DFT results

Lu2Fe2Ga [#71]; DFT-r2SCAN; largest site-resolved magnetic moment 2.28 μB; magnetization 0.00 T; magnitude of the spin polarization at the Fermi level 0.0 %; min(E_non-FM) − EFM -61.6 meV per magnetic atom
perovskite-type CeRh3B; DFT-r2SCAN; calculated VBM–CBM gap 0.00 eV [expt.: band gap 0 eV (a metal, no gap)]
CaO [#194]; r2SCAN+rVV10; ΔHf -3.23 eV/atom [expt.: CaO (cubic, Fm-3m): formation enthalpy -635.1 kJ/mol, or -3.291 eV/atom (298 K)]
LaCoO3 [R-3c]; r2SCAN+U; V/N 11.2 A^3/atom [expt.: LaCoO3 (Pm-3m): volume 11.15 Å³/atom (diffraction)]